DFT results

Calculations on Cd8TeS7 [No. 216] with HSE yield a calculated band gap with spin-orbit coupling of 1.52 eV, a density of 4.89 g/cm³ and an energy above competing phases of 26 meV/atom.

Calculations on AuRb5I4 [No. 139] (temperature: 300, bands: hse06, carriers: holes, doping: 19) with derived from HSE06 and from r²SCAN's bands fitted to HSE06's (with spin-orbit coupling) yield a calculated band gap with spin-orbit coupling of 3.47 eV.

With r²SCAN's bands with HSE06's correction to the gap (with spin-orbit coupling), we obtain for ZnAlON [Pmc21] (temperature: 300, carriers: holes, doping: 19) a calculated band gap with spin-orbit coupling of 2.50 eV.

Calculations on In2ZnAg2S5 [No. 20] (temperature: 900, carriers: holes, doping: 19) with r²SCAN's bands with HSE06's correction to the gap (with spin-orbit coupling) yield a calculated band gap with spin-orbit coupling of 1.70 eV.

Calculations on Zn2Ge2AsP3 [No. 5] (temperature: 600, carriers: electrons, doping: 19) with r²SCAN's bands with HSE06's correction to the gap (with spin-orbit coupling) yield a calculated band gap with spin-orbit coupling of 1.82 eV.

Calculations on CoSbS [No. 198] (temperature: 600, carriers: electrons, doping: 19) with r²SCAN's bands with HSE06's correction to the gap (with spin-orbit coupling) yield a calculated band gap with spin-orbit coupling of 1.35 eV. In experiments on CoSbS (Pbca), the optical gap is 0.62 eV (roughly, below 200 K, by extrapolating the optical absorption edge, on a single crystal).

Calculations on ZnCu2GeTeS3 [No. 8] (temperature: 900, carriers: electrons, doping: 19) with r²SCAN's bands with HSE06's correction to the gap (with spin-orbit coupling) yield a calculated band gap with spin-orbit coupling of 1.16 eV.

With r²SCAN+U, we obtain for Nb4VO12 [P1] a calculated band gap with spin-orbit coupling of 1.58 eV.

With r²SCANh, we obtain for Hf7TiO16 [P-1] a calculated band gap with spin-orbit coupling of 4.26 eV, a density of 9.53 g/cm³ and an energy above competing phases of 17 meV/atom.

With r²SCANh, we obtain for RaSr3Zr4O12 [P4/mmm] a calculated band gap with spin-orbit coupling of 4.62 eV, a density of 6.02 g/cm³ and an energy above competing phases of 38 meV/atom.

Calculations on Zn3Mg2SeS4 [No. 119] with derived from HSE06 and from r²SCAN's bands fitted to HSE06's (with spin-orbit coupling) yield a calculated band gap with spin-orbit coupling of 3.47 eV.

Calculations on ThK2S3 [No. 12] (temperature: 600, carriers: electrons, doping: 19) with r²SCAN's bands with HSE06's correction to the gap (with spin-orbit coupling) yield a calculated band gap with spin-orbit coupling of 3.94 eV.

Calculations on MgSb2 [No. 98] (temperature: 600, carriers: electrons, doping: 19) with r²SCAN's bands with HSE06's correction to the gap (with spin-orbit coupling) yield a calculated band gap with spin-orbit coupling of 1.30 eV.

Calculations on AlScO3 [No. 185] (temperature: 900, carriers: electrons, doping: 19) with r²SCAN's bands with HSE06's correction to the gap (with spin-orbit coupling) yield a calculated band gap with spin-orbit coupling of 6.34 eV.

With r²SCAN's bands with HSE06's correction to the gap (with spin-orbit coupling), we obtain for Tl2GeS3 [No. 2] (temperature: 600, carriers: holes, doping: 19) a calculated band gap with spin-orbit coupling of 2.53 eV. In experiments on Tl2GeS3 (P-1), the band gap is 2.3 eV.

With HSE06 (with r²SCAN's spin-orbit coupling added), we obtain for Y2Te3 [Fddd] (gap: HSE06, wavelength: 589, thickness: 500) a calculated band gap with spin-orbit coupling of 0.92 eV and a calculated excess of the least direct gap over the band gap with spin-orbit coupling of 0.00 eV.

With r²SCAN, we obtain for AlCd2AgSe4 [No. 121] (temperature: 300, carriers: holes, doping: 19) a calculated band gap with spin-orbit coupling of 1.25 eV.

With HSE06 (with r²SCAN's spin-orbit coupling added), we obtain for InAlS2 [P3m1] (gap: HSE06, wavelength: 589, thickness: 500) a calculated band gap with spin-orbit coupling of 1.36 eV and a calculated excess of the least direct gap over the band gap with spin-orbit coupling of 0.26 eV.

Calculations on Ta5NaK4O15 [No. 25] with r²SCANh yield a calculated band gap with spin-orbit coupling of 3.37 eV, a density of 7.01 g/cm³ and an energy above competing phases of 5 meV/atom.

Calculations on AlGeTe3 [No. 162] (temperature: 600, carriers: electrons, doping: 19) with r²SCAN's bands with HSE06's correction to the gap (with spin-orbit coupling) yield a calculated band gap with spin-orbit coupling of 1.43 eV.

With HSE, we obtain for Ba4TiSn3Si12O36 [P312] a calculated band gap with spin-orbit coupling of 5.30 eV.

Calculations on SnIn2ZnP4 [No. 82] (temperature: 600, carriers: electrons, doping: 19) with r²SCAN's bands with HSE06's correction to the gap (with spin-orbit coupling) yield a calculated band gap with spin-orbit coupling of 1.49 eV.

With HSE, we obtain for Ti3HfSr4O12 [No. 65] a calculated band gap with spin-orbit coupling of 3.41 eV.

Calculations on In11Cu9Se20 [No. 82] with HSE yield a calculated band gap with spin-orbit coupling of 0.34 eV.